First-principles data

| Formula | Space group | System | Theory | Remark | Magnetic moment [μB per atom] | measured |
|---|---|---|---|---|---|---|
| CoUAs2 | P4/nmm | - | PBEsol | - | 0.5 | net moment = 0.45 μB/atom (roughly) |
| YFO orthoferrite (100) surface | - | 5.5 Å film | HSE06 | doubtful: the run may have ended in a false, metastable or unconverged electronic or spin state | 0.6 | - |
| Cr2CoSe4 | C2/m | - | HSE06 | - | 1.0 | - |
| Cr3CAs (110) surface | Cmcm | 5.6 Å film | PBEsol | not the ground state | 0.7 | - |
| Co2Ni8Zn | C2/m | (100) surface, 6.1 Å film | PBEsol | - | 0.8 | - |
| ZnNdAsO | P4/nmm | - | r2SCAN | - | 0.8 | - |
| VNbO4 | P2/c | (001) surface, 10.0 Å film | PBEsol | - | 0.3 | - |
| TaCo8 | I4/mmm | - | HSEsol | - | 1.5 | - |
| Fe2Co3Pt5 | P4/mmm | (110) surface, 3.8 Å film | HSE06 | doubtful: the cells may be in different spin or electronic states, so their differences needn't come from the stated change | 1.6 | - |
| Mn3Cu4Ge2 | P-62m | (10-10) surface, 6.0 Å film | HSE06 | - | 1.4 | - |
| Ni3Sr2 (10-10) surface | P-3m1 | 7.0 Å film | HSE06 | - | 0.4 | - |
| MnSrSi | - | (100)-oriented slab, about 10 Å thick (on the ordered crystal's own axes), with La for the outermost Sr | HSE12 | - | 1.0 | - |
| ZnCrZr2 (110) surface | P4/mmm | 9.2 Å film | HSE06 | - | 0.5 | - |
| MnBa3N3 | P63/m | - | r²SCAN+rVV10 | - | 0.3 | - |
| Ni12Co5Fe (100) surface | Cmmm | 10.4 Å film | HSE12 | doubtful: the cells may be in different spin or electronic states, so their differences needn't come from the stated change | 1.4 | - |
| CsMnVCl6 | P312 | (11-20) surface, 12.6 Å film | WC | - | 0.8 | - |
| AuMn4C2As | P-6m2 | - | PBEsol | - | 1.0 | - |
| FeNi5 | P4/mmm | - | HSE06 | - | 1.2 | - |
| nickelous chloride | P63mc | two-dimensional structure, 3 layers | LDA | - | 0.7 | - |
| Ag8VTi5 | Cmmm | - | PBEsol | not the ground state | 0.1 | - |
| CrEuO4 | I41/amd | - | SOGGA | - | 1.2 | - |
| MoCu2Cl6 | R-3 | - | LDA | - | 0.2 | - |
| GaPu3 (111) surface | Pm-3m | 7.7 Å film | r2SCAN | not the ground state | 4.4 | - |
| Cr2Ga2Se3S3 | Cm | - | PBEsol | - | 0.6 | - |